DFT results

Calculations on mullite-type Bi₂Ga₄O₉ with PBE yield a bulk modulus of 86 GPa. Measurements on it find a bulk modulus of 102 GPa (synchrotron powder XRD in diamond anvil cell).

With revTPSS, we obtain for Ca₂CuO₃ in Immm, no. 71 (remark: in its own antiferromagnetic order) a net moment of 0.0 μB/atom.

Calculations on CeN in Fm-3m with SCAN yield a volume of 16 Å³/atom. As measured, CeN (Fm-3m) has a volume of 15.73 Å³/atom (diffraction).

With r²SCAN, we obtain for Na in Im-3m, no. 229 a bulk modulus of 8 GPa. Experiment gives it a bulk modulus of 6.8 GPa (300 K).

Calculations on Y₂Mo₄O₁₅ in P2₁/c, no. 14 (single point on the r2SCAN geometry) with B3LYP yield a computed least direct gap of 5.19 eV.

With RPBE, we obtain for Ba(N₃)₂ in P2₁/m, no. 11 a computed least direct gap of 3.87 eV.

With optB86b-vdW, we obtain for phenacite (Be₂SiO₄) a volume of 9 Å³/atom. In the lab, Be2SiO4 (R-3) shows a volume of 8.82 Å³/atom (diffraction).

With LAK, we obtain for α-BeH2 in Ibam an energy of formation of -0.1 eV/atom. Experiment gives BeH2 (phase not stated) a formation enthalpy of -4.6 kcal/mol (298.15 K).

With r²SCAN, we obtain for Zn₃In₂S₆ in P3m1, no. 156 an energy of formation of -0.8 eV/atom.

Calculations on Fe2(SeO3)3 in P63/m with AM05 yield a lattice constant a of 8.054 Å and a lattice constant c of 7.391 Å. Experimentally, it has a = 7.872, c = 7.326 Å (single crystal, single-crystal X-ray diffraction).

With B3LYP, we obtain for BaNiF₄ in Cmc2₁, no. 36 a computed least direct gap of 5.90 eV.

With HSE06, we obtain for rock-salt CaTe in Fm-3m, no. 225 a volume of 32 Å³/atom. Measurements on it find a volume of 31.93 Å³/atom (diffraction).

Calculations on AlTi₄N₃ MAX phase with MS2 yield a lattice constant a of 2.976 Å and a lattice constant c of 23.344 Å. In experiments on it, a = 2.99, c = 23.37 Å.

Calculations on rock-salt EuTe in Fm-3m, no. 225 with optB86b-vdW (remark: the same as its TO mode, since it is a metal in this method) yield a LO phonon at Γ of 120 cm⁻¹. When EuTe (phase not stated) is measured, the zone-centre LO phonon is 145 cm⁻¹ (1.8 K, resonant Raman scattering).

Calculations on GGG (Gd₃Ga₅O₁₂) with r²SCAN+D3 yield a spin moment of Gd of 6.88 μB.

Calculations on red bronze KMo3O9 in C2/m with HSE06+D3 yield a computed least direct gap of 1.14 eV.

With r²SCAN+D4, we obtain for Ca₂InNbO₆ in P2₁/c, no. 14 a volume of 12 Å³/atom. In experiments on it, the volume is 12.52 Å³/atom (diffraction).

With revTPSS, we obtain for ScSI in Pmmn, no. 59 a volume of 37 Å³/atom.

With r²SCANh, we obtain for tetragonal FeTe a computed least direct gap of 1.16 eV.

Calculations on zinc-blende BP in F-43m (on the r2SCAN structure) with HSE06 with spin-orbit coupling yield a computed band gap of 1.9 eV. As measured, BP (F-43m) has a band gap of 2.0 eV (zinc blende).

Calculations on EuPd₂Si₂ in I4/mmm, no. 139 with revPBE+D3 yield a volume of 17 Å³/atom.

Calculations on rutile-type MnF₂ with r²SCAN yield a volume of 13 Å³/atom. In experiments on MnF2 (P42/mnm), the volume is 13.11 Å³/atom (diffraction).

With optB88-vdW, we obtain for L12 FeNi₃ a net moment of 1.2 μB/atom. As measured, it has a saturation moment per atom of 1.22 μB (single crystal, 300 K, atomically ordered, volume magnetization).

Calculations on D024 HfPd₃ with revPBE yield a lattice constant a of 5.700 Å and a lattice constant c of 9.356 Å. Measurements on HfPd3 (P63/mmc) find a = 5.593, c = 9.193 Å (D0_24).